| compound | space group | system | method | result | experiment |
|---|---|---|---|---|---|
| monoclinic SiC₆P₂H₁₈Cl₄ (102) surface | P2₁/c, No. 14 | - | r2SCAN+rVV10 | surface energy γ 0.14 J/m2 | - |
| tetragonal LiBS₂ (lithium metathioborate) | I4̄2d, No. 122 | - | HSE06 | cell volume per atom 14.6 Å3/atom | - |
| orthorhombic Ti₃RhN (001) surface | Cmcm, No. 63 | - | r2SCAN | surface energy γ 2.30 J/m2 | - |
| Ba2ZnO3 | Pnma | - | r2SCAN | shear modulus G 40 GPa; Young's modulus of elasticity 103 GPa | - |
| orthorhombic Ti₆SiN₄ | Cmcm, No. 63 | neutral N vacancy defect, N-rich | r2SCAN | E_form 3.31 eV | - |
| tetragonal Sc₂BC₂ | I4/mmm, No. 139 | - | a learned potential, quasi-harmonic to first order, on a structure that the potential relaxed and DFT didn't | linear thermal expansion coefficient αc at 300 K calculated with a machine learning interatomic potential 3.6 ppm/K | - |
| hexagonal HgMoN₂ | P6₃mc, No. 186 | - | r2SCAN+rVV10 | E_form -0.03 eV per atom | - |
| monoclinic In₂ZrSe₃ | P2₁/m, No. 11 | - | evGW0 | calculated band gap 0.62 eV | - |
| orthorhombic TaGe₂ (tantalum digermanide) | Pnma, No. 62 | - | r2SCAN | net magnetization 0.00 Bohr magnetons per atom | - |
| cubic Hf₃NbO | Pm3̄m, No. 221 | - | r2SCAN | net magnetization 0.00 Bohr magnetons per atom | - |
| ferroelectric lithium tantalate | R3c, No. 161 | - | an optimally tuned hybrid with spin-orbit coupling | calculated band gap 5.94 eV | band gap 4.7 eV |
| monoclinic SnPO₃F (tin(II) monofluorophosphate) | P2₁/c, No. 14 | - | r2SCAN+rVV10 | net magnetization 0.00 Bohr magnetons per atom | - |
| trigonal Ta₃TeI₄Br₃ | P3m1, No. 156 | NM calculation | HSE06+D3 | E_form -0.67 eV per atom | - |
| chalcopyrite GaAlAs2 | I-42d | - | RPBE | RPBE-calculated hydrogen adsorption energy ΔE_H* 0.76 eV | - |
| orthorhombic ThTaGe₂ | Pnma, No. 62 | - | r2SCAN+rVV10 | E_form -0.53 eV per atom | - |
| tetragonal MgZn₃Te₄ | I4̄2m, No. 121 | - | DD-r2SCANH with spin-orbit coupling | calculated band gap 2.52 eV | MgZn3Te4 (alloy, F-43m): band gap 2.4 eV (UV-vis-NIR transmittance) |
| triclinic BiAs₂S₄ | P1, No. 1 | - | DD-r2SCANH with spin-orbit coupling | DD-r2SCANH minimum direct gap minus fundamental gap 0.11 eV | - |
| monoclinic Li₂Ta₃N₅ | C2/m, No. 12 | - | PBEsol | B0 251 GPa | - |
| rhombohedral ScTi₂N₂ (0001) surface | R3̄m, No. 166 | slab: large | RPBE | RPBE-calculated adsorption energy E_ads for OH -2.36 eV | - |
| trigonal Fe₅Ge | P3̄m1, No. 164 | - | r2SCAN | largest atom-resolved magnetic moment 2.79 μB; magnetization 2.09 T; modulus of the electron spin polarization P(EF) 47 %; energy of the lowest non-ferromagnetic order relative to the ferromagnetic state 66 meV per magnetic atom | - |
| orthorhombic Cu₂SnSe₂S | Cmc2₁, No. 36 | - | PBEsol | E_form -0.27 eV per atom | - |
| monoclinic Zn₄O(AsO₄)₂ | P2₁/c, No. 14 | - | r2SCAN | cell volume per atom 11.9 Å3/atom | volume 11.92 Å³/atom (diffraction) |
| Na2HgO2 | I4/mmm | - | r2SCAN+rVV10 | net magnetization 0.00 Bohr magnetons per atom | - |
| tetragonal TaPd₁₂Sn₃ | P4/mmm, No. 123 | - | r2SCAN | cell volume per atom 15.8 Å3/atom | - |